Simulation summary

B2 CuZn; PBEsol; density of states within about 0.2 eV of the Fermi level: 0.244 states/eV per atom; mean Fermi velocity: 13.49 10⁵ m/s; elastic constant C12: 135.1 GPa; elastic constant C44: 100.3 GPa [measured: C12 109.7 GPa (298 K, adiabatic), C44 82.3 GPa (0 K, ultrasonic pulse-echo down to 4.2 K)]
TiSnS4 (space group P-3m1); HSE06; calculated smallest direct gap: 1.363 eV